Calculated properties

At the r²SCAN level, Y2Mn2Ga2B (C2/m) (+1% biaxial strain in the (100) plane) shows a density of states within about 0.2 eV of the Fermi level of 0.597 states/eV per atom, an energy relative to the unstrained cell of 2.108 meV/atom and a mean in-plane stress, positive in tension of 1.981 GPa.

According to r²SCAN, quaternary Heusler MnFeCoGa ((001) in-plane biaxial strain of +1.5%) has a density of states within about 0.2 eV of the Fermi level of 0.673 states/eV per atom, a mean Fermi velocity of 3.358 10⁵ m/s, a spin polarisation near the Fermi level of -39.80 %, a largest spin moment on one atom of 3.212 μB, an energy relative to the unstrained cell of -19.48 meV/atom and a mean in-plane stress, positive in tension of -6.410 GPa.

At the PBEsol level, TaRhCoPt (Pmmm) (+1% uniaxial strain along [001], other dimensions held) shows a density of states within about 0.2 eV of the Fermi level of 0.522 states/eV per atom, a mean Fermi velocity of 3.245 10⁵ m/s, a spin polarisation near the Fermi level of -24.93 %, a largest spin moment on one atom of 0.705 μB, a magnetocrystalline anisotropy (positive for an easy axis) of -0.037 meV/atom and a magnetocrystalline anisotropy per volume (positive for an easy axis) of -0.430 MJ/m³.

According to HSE06+D3(BJ), In2Sb2S3Te3 (P2/m) (+3.6% shear strain between [100] and [010]) has a density of states within about 0.2 eV of the Fermi level of 0.167 states/eV per atom.

At the rVV10 level, Ni4Cu3In3 (P2/m, no. 10) shows a density of states within about 0.2 eV of the Fermi level of 0.563 states/eV per atom.

According to PBEsol, LaPtIn4Ga2 (P4/mmm, no. 123) ((001) in-plane biaxial strain of +1.5%) has a density of states within about 0.2 eV of the Fermi level of 0.323 states/eV per atom, an energy relative to the unstrained cell of 3.405 meV/atom and a mean in-plane stress, positive in tension of 1.590 GPa.

According to PBEsol, HfPd4Al3 (R-3m, no. 166) (ε_biax = -3% in the (0001) plane, all other strains zero) has a density of states within about 0.2 eV of the Fermi level of 0.488 states/eV per atom, an energy relative to the unstrained cell of 35.14 meV/atom and a mean in-plane stress, positive in tension of -13.31 GPa.

According to MGGAC, full-Heusler Co2MnGa (under uniaxial strain of -2.4% in the [110] direction) has a density of states within about 0.2 eV of the Fermi level of 0.653 states/eV per atom, a mean Fermi velocity of 2.318 10⁵ m/s, a spin polarisation near the Fermi level of 15.03 % and a largest spin moment on one atom of 3.106 μB. In the lab, unstrained Co2MnGa (L21, Fm-3m) shows an ordered moment of 3 μB (for Mn).

According to HSE12s, MnCoNbSi2 (I-4m2, no. 119) (remark: not the ground state) has a density of states within about 0.2 eV of the Fermi level of 0.240 states/eV per atom, a spin polarisation near the Fermi level of -23.42 % and a largest spin moment on one atom of 3.606 μB.

At the optB88-vdW level, Ti2PSb (P63/mmc, no. 194) shows a density of states within about 0.2 eV of the Fermi level of 0.400 states/eV per atom.

At the PBEsol level, Hf4Ga2GeC (P-3m1, no. 164) (constrained to the Ti4Ga2GeC lattice) shows a density of states within about 0.2 eV of the Fermi level of 0.497 states/eV per atom.

At the r²SCAN+D3(BJ)-ATM level, La2LuSn2 (Immm, no. 71) shows a density of states within about 0.2 eV of the Fermi level of 0.816 states/eV per atom.

At the r²SCAN+D3(BJ) level, La2InTe (R-3m) shows a density of states within about 0.2 eV of the Fermi level of 0.510 states/eV per atom and a mean Fermi velocity of 4.462 10⁵ m/s.

At the r²SCAN level, Fe4Co3 (I4/mmm, no. 139) (under 16 GPa) shows a density of states within about 0.2 eV of the Fermi level of 0.491 states/eV per atom, a spin polarisation near the Fermi level of -50.09 % and a largest spin moment on one atom of 2.875 μB.

At the LDA level, Co7Pd2 (P-62m, no. 189) shows a density of states within about 0.2 eV of the Fermi level of 0.999 states/eV per atom, a spin polarisation near the Fermi level of -61.01 % and a largest spin moment on one atom of 1.653 μB.

According to revTPSS, Nb2PbC (P63/mmc) has a density of states within about 0.2 eV of the Fermi level of 0.429 states/eV per atom.

At the mBEEF level, Sc3CoAl (P63/mmc) shows a density of states within about 0.2 eV of the Fermi level of 0.833 states/eV per atom.

At the r²SCAN level, Mn5Co (Pmmm, no. 47) shows a density of states within about 0.2 eV of the Fermi level of 0.924 states/eV per atom.

At the LDA level, Fe7Ni3 (C2/m) (+2% uniaxial strain along [001]) shows a density of states within about 0.2 eV of the Fermi level of 1.514 states/eV per atom, a spin polarisation near the Fermi level of 5.99 % and a largest spin moment on one atom of 2.055 μB.

At the r²SCAN+rVV10 level, Ni3CuAl6 (P3m1, no. 156) shows a density of states within about 0.2 eV of the Fermi level of 0.224 states/eV per atom.

At the LDA level, Ir2VAl (Fm-3m) shows a density of states within about 0.2 eV of the Fermi level of 1.338 states/eV per atom, a mean Fermi velocity of 1.852 10⁵ m/s, a spin polarisation near the Fermi level of 45.31 % and a largest spin moment on one atom of 1.087 μB.

According to LDA, W (tungsten) has a density of states within about 0.2 eV of the Fermi level of 0.490 states/eV per atom and a mean Fermi velocity of 8.164 10⁵ m/s.

At the rSCAN level, Ti3Mo2Al (P4/mmm, no. 123) shows a density of states within about 0.2 eV of the Fermi level of 0.958 states/eV per atom.

According to r²SCAN, TaCo2Al (Fm-3m, no. 225) has a density of states within about 0.2 eV of the Fermi level of 0.200 states/eV per atom, a mean Fermi velocity of 4.908 10⁵ m/s, a spin polarisation near the Fermi level of 100 % and a largest spin moment on one atom of 1.155 μB. Measurements on TaCo2Al (Fm-3m) find an ordered moment of 0.75 μB (for Co).

At the LDA level, beta-dichromium nitride (-2.4% [0001] uniaxial strain, lateral dimensions fixed) shows a density of states within about 0.2 eV of the Fermi level of 0.988 states/eV per atom.

At the MS0 level, Sn2PSe2 (R-3m, no. 166) (under uniaxial strain of -0.8% in the [11-20] direction) shows a density of states within about 0.2 eV of the Fermi level of 0.222 states/eV per atom.

According to r²SCAN, Fe5RhPt2 (P3m1, no. 156) has a density of states within about 0.2 eV of the Fermi level of 0.974 states/eV per atom, a spin polarisation near the Fermi level of -63.35 % and a largest spin moment on one atom of 3.047 μB.

At the r²SCAN+rVV10 level, RuCo5 (P-62m, no. 189) shows a density of states within about 0.2 eV of the Fermi level of 0.928 states/eV per atom, a spin polarisation near the Fermi level of -45.02 % and a largest spin moment on one atom of 1.930 μB.

According to rev-vdW-DF2, WV2S6 (C2/m) has a density of states within about 0.2 eV of the Fermi level of 0.413 states/eV per atom.

According to PBEsol, Ta2Mn2Cr3Ru (Pmmm) (remark: doubtful) has a density of states within about 0.2 eV of the Fermi level of 0.691 states/eV per atom, a spin polarisation near the Fermi level of 50.37 %, a shear modulus (Hill average) of 108.8 GPa, a Young's modulus (Hill average) of 276.7 GPa, a largest spin moment on one atom of 2.882 μB and a Poisson's ratio (Hill average) of 0.271.

According to HSE06, In2Zr2Se3S3 (Pm) has a density of states within about 0.2 eV of the Fermi level of 0.394 states/eV per atom.

According to optB88-vdW, W2NbSe6 (Cm, no. 8) has a density of states within about 0.2 eV of the Fermi level of 0.412 states/eV per atom.